Simulation summary

Q: What does r²SCAN give for a (100)-cut slab of IrSiZr (~13 Å thick, outermost Si replaced by Ge)?
A: The calculated VBM–CBM gap is 0.00 eV.

As measured, AuIn (phase not stated) has a band gap of 0 eV (a metal, no gap).
Task: estimate the HSE result for AuIn (space group Pm-3m).
Answer: calculated VBM–CBM gap 0.00 eV

In experiments on BeSe (F-43m), the band gap is 4.0 eV.
Q: What does sX-LDA give for BeSe (space group P-3m1)?
A: The calculated VBM–CBM gap is 3.46 eV.

Task: estimate the LDA result for the (11-20) surface of Ti4ZnGeC2 (space group P-6m2) (4.6 Å film).
Answer: calculated VBM–CBM gap 0.00 eV

Experimentally, bulk V2O3 (C2/c) has a band gap of 0.6 eV (at an unstated temperature).
Task: estimate the HSE result for the (100) surface of V2O3 (space group C2/m) (5.0 Å film).
Answer: calculated VBM–CBM gap 0.00 eV

Q: What does r²SCAN give for Ag3AuTa8 (space group P1)?
A: The calculated VBM–CBM gap is 0.00 eV.

Q: What does HSE12s give for Ni3Pt (space group P63/mmc) (remark: doubtful: the cell isn't fully relaxed)?
A: The calculated VBM–CBM gap is 0.00 eV.

When O2Si (P42/mnm) is measured, the optical gap is 8.75 eV (single crystal, 290 K, optical absorption threshold).
Task: estimate the HSE result for stishovite (O2Si).
Answer: calculated VBM–CBM gap 7.77 eV

Task: estimate the BEEF-vdW result for a sheet of BaPb2C2O6F2 (space group R-3m) (3 layers).
Answer: calculated VBM–CBM gap 3.59 eV

Q: What does r2SCAN-L give for a (110)-oriented F6GeTl2 surface (space group Fm-3m) (12.0 Å thick)?
A: The calculated VBM–CBM gap is 5.04 eV.

Q: What does PBEsol+DMFT give for Fe8Mn3Si5 (space group Pm-3m)?
A: The calculated VBM–CBM gap is 0.00 eV.

In experiments on bulk S2Zr (phase not stated), the band gap is 1.7 eV (bulk).
Q: What does HSE give for a (001)-oriented S2Zr surface (space group Fd-3m) (10.3 Å thick)?
A: The calculated VBM–CBM gap is 1.50 eV.

Q: What does HSE give for a (11-20)-oriented C2Zr3 surface (space group R-3m) (6.6 Å thick)?
A: The calculated VBM–CBM gap is 0.00 eV.

In experiments on Al0.2Ga0.8As (alloy, F-43m), the band gap is 1.76 eV (film, low temperature, -400 mV bias, photocurrent onset).
Task: estimate the HSE06@PBE result for a (100)-oriented AlAs5Ga4 surface (space group Imm2) (4.0 Å thick).
Answer: calculated VBM–CBM gap 2.35 eV

Q: What does BEEF-vdW give for Au3V (space group P4/nmm)?
A: The calculated VBM–CBM gap is 0.00 eV.

Task: estimate the PBE0 result for Cs2H2SSe (space group P-1).
Answer: calculated VBM–CBM gap 4.61 eV

When bulk Al3Cu4 (monoclinic) is measured, the band gap is 0 eV (metallic, no gap).
Task: estimate the HISS result for a (11-20)-oriented Al3Cu4 surface (space group R3m) (5.4 Å thick).
Answer: calculated VBM–CBM gap 0.00 eV

Task: estimate the rVV10 result for the (100) surface of PdPtGe (space group I-4m2) (7.9 Å film).
Answer: calculated VBM–CBM gap 0.00 eV

Task: estimate the GGA-PBEsol result for a (001)-oriented Ga2Ni2Sr surface (space group Fddd) (9.4 Å thick).
Answer: calculated VBM–CBM gap 0.00 eV

Task: estimate the HSE12 result for a (10-10)-oriented As2La2Rh surface (space group P63/mmc) (11.0 Å thick).
Answer: calculated VBM–CBM gap 0.00 eV

Q: What does rev-vdW-DF2 give for a (110)-oriented Ag2CuMg surface (space group Fm-3m) (8.9 Å thick)?
A: The calculated VBM–CBM gap is 0.00 eV.

Task: estimate the r2SCAN+D3(BJ) result for a 2D slab of Pt2Se8SnTi (space group Cm) (1 ML).
Answer: calculated VBM–CBM gap 0.72 eV

Q: What does vdW-DF3-opt2 give for the (101) surface of RhPt2Zn3 (space group P4/mmm) (11.4 Å film)?
A: The calculated VBM–CBM gap is 0.00 eV.

Q: What does GGA-PBEsol give for AlGa3S2Se4 (space group P1) (remark: doubtful: it relaxed to a cell whose proportions differ from the given one's by over 8%)?
A: The calculated VBM–CBM gap is 1.32 eV.

Task: estimate the r²SCAN result for Ba2FeNbO6 (space group Fm-3m) (remark: not the ground state).
Answer: calculated VBM–CBM gap 1.01 eV

Task: estimate the BEEF-vdW result for Nb2Ru5Ta (space group Pbam).
Answer: calculated VBM–CBM gap 0.00 eV

Q: What does HSE give for the (010) surface of InGa3AsSb3 (space group Cm) (13.8 Å film)?
A: The calculated VBM–CBM gap is 0.00 eV.

Q: What does r²SCAN give for the (001) surface of Hf3Nb2C3N2 (space group I4/mmm) (11.3 Å film)?
A: The calculated VBM–CBM gap is 0.00 eV.

Q: What does WC give for Sr2Zn6In (space group P-3m1)?
A: The calculated VBM–CBM gap is 0.00 eV.

Q: What does HSE give for a (110)-cut slab of FeMn4Ni4Pt (≈9-Å-thick layer, indices in the ordered crystal's lattice basis)?
A: The calculated VBM–CBM gap is 0.00 eV.

Q: What does r²SCAN give for the (100) surface of Pu2Ni2Sn (space group P4/mbm) (3.5 Å film) (remark: not the ground state)?
A: The calculated VBM–CBM gap is 0.00 eV.

Task: estimate the r²SCAN result for a (11-20)-oriented AlBa2Zn surface (space group R3m) (8.9 Å thick).
Answer: calculated VBM–CBM gap 0.00 eV